Calculated properties

When orthorhombic NbPt (Pnma) is calculated with HISS, the calculated band gap is 0.00 eV. When NbPt (phase not stated) is measured, the band gap is 0 eV (a metal, no gap).

When Mo2Ga2C (P63/mmc) is calculated with r²SCAN, the lattice constant a is 3.051 Å, the lattice constant c is 17.97 Å, the density is 7.867 g/cm³ and the mean distance to the nearest neighbour is 2.251 Å. Measurements on it find a = 3.031, c = 18.11 Å.

When monoclinic ordered Ag₂Si₀.₅Ge₀.₅S₃ (Cm) is calculated with PBEsol, the hole mass (harmonic mean over directions) is 0.763 m_e.

We ran r²SCAN on triclinic ordered Mg₀.₂₅Cd₀.₂₅Hg₀.₅Se (P1̄) ((010) plane strained biaxially by -2.4%) and found that its hole mass (harmonic mean over directions) is 0.628 m_e, its energy relative to the unstrained cell is 4.482 meV/atom and its mean in-plane stress, positive in tension is -1.089 GPa.

We ran r²SCAN on monoclinic As₂BaO₈V (C2/m) ((001) plane strained biaxially by -0.5%) and found that its longest distance from V to its first shell of neighbours is 1.947 Å and its strain normal to the (001) plane is 0.291 %.

We ran PBEsol on monoclinic AlBaO₆Ti₂ (Cm) (+2% [001] uniaxial strain) and found that its calculated band gap is 0.00 eV.

We ran HSE06 on triclinic Cd₂MgY₂Zn₂ (P1̄) (ordering with P1̄ symmetry, 43% of pairs unlike) and found that its calculated band gap is 0.00 eV.

When IrCo4 (C2/m) is calculated with SOGGA, the density of states within about 0.2 eV of the Fermi level is 1.471 states/eV per atom, the spin polarisation near the Fermi level is -22.97 % and the largest spin moment on one atom is 1.533 μB.

When monoclinic C₃Nb₂Ru₂ (C2/m) is calculated with optB86b-vdW, the calculated band gap is 0.00 eV.

We ran PET-OMat-S (machine-learned potential) on rhombohedral barium orthovanadate (R3̄m) ((0001) plane strained biaxially by +2%) and found that its volume is 17.2 Å³/atom. Experiment gives unstrained Ba3V2O8 (R-3m) a volume of 15.88 Å³/atom (diffraction).

We ran rVV10 on Sr2TeI2 (R-3m) and found that its elastic constant C33 is 26.31 GPa, its elastic constant C44 is 9.54 GPa and its Poisson's ratio (Hill average) is 0.282.

When tetragonal Al₃AsN₂ (I4̄m2) is calculated with PBEsol, the volume is 13.7 Å³/atom.